Simulation summary

compound & space group & system & theory & volume per atom [Å³ per atom] & measured \\
\hline
delta-tungsten mononitride & P-6m2, no. 187 & -1% (0001) biaxial strain & WC & 10 & unstrained WN (P-6m2): volume 10.23 Å³/atom (diffraction) \\
AgF6PdRb2 & I4/mmm, no. 139 & - & PW91 & 17 & - \\